DFT results

Crystal & Space group & Case & Functional & Result & measured \\
\hline
CaMnBi₂ & P4/nmm & - & DFT (r2SCAN) & D_calc 7.52 g/cm³; energy relative to competing phases -14 meV/atom; cohesion energy 2.98 eV per atom; density of states at the Fermi level 0.24 per eV per atom & - \\
Na5InS4 & P21/m & - & r²SCAN+rVV10 & formation energy from the elements -1.23 eV per atom & - \\
LiFe2F6 & P42/mnm & - & DFT (r2SCAN) & modulus of rigidity (G) 40 GPa; modulus of elasticity 104 GPa & - \\
ordered Mg₀.₆Cd₀.₄S & C2 & - & r²SCANh & atomic volume 23.6 Å3/atom & - \\
BaFe₂AsP & I4mm & - & DFT (r2SCAN) & net spin moment 0.00 Bohr magnetons per atom & - \\
Y₂TaReN₆ & R3 & - & hybrid DFT (HSE06) & calculated smallest direct gap 2.30 eV & - \\
Ta3ReS6 & P6322 & - & DFT (r2SCAN) & formation energy from the elements -1.07 eV per atom & - \\
ZrTcSi & P-62m & - & DFT (r2SCAN) & atomic volume 16.0 Å3/atom & - \\
Hf₃Rh₂Si₃ & Cmcm & - & DFT-PBE & atomic volume 16.4 Å3/atom & - \\
LiSn₄S₈ & P3̄m1 & - & DFT (r2SCAN) & D_calc 4.00 g/cm³; energy relative to competing phases 45 meV/atom; cohesion energy 3.52 eV per atom; density of states at the Fermi level 0.25 per eV per atom & - \\
Cu₂MnGa & Fm3̄m & - & DFT (r2SCAN) & bulk modulus K 129 GPa & - \\
Mn₃Si & Pm3̄n & non-spin-polarized & DFT-PBE & bulk modulus K 259 GPa & - \\
Mn3ZnP2 & P-4m2 & - & DFT (r2SCAN) & D_calc 5.34 g/cm³; cohesion energy 3.33 eV per atom; density of states at the Fermi level 0.371 per eV per atom & - \\
Co₄N & Cmcm & - & DFT-PBE & maximum local moment m_max 1.95 μB; magnetization 1.27 T; magnitude of the spin polarisation P at the Fermi energy 62 %; min(E_non-FM) − EFM 48 meV per magnetic atom & Co4N (Pm-3m): ordered moment 1.48 μB (film, for Co, 300 K, XMCD) \\
Pb₂CuF₆ & I4/mmm & - & DFT (r2SCAN) & net spin moment 0.11 Bohr magnetons per atom & - \\
Mn2BeB2 & Immm & double counting: fixed, kelvin: 600 & PBEsol+DMFT at 600 K with a fixed double counting & DMFT magnetic-ion character of the band-edge states (lesser of the two edge values, 0 if there is no gap or a broad band defines it) 0.0 %; average long-lived magnetic moment of the Mn atoms from DMFT 1.0 μB & - \\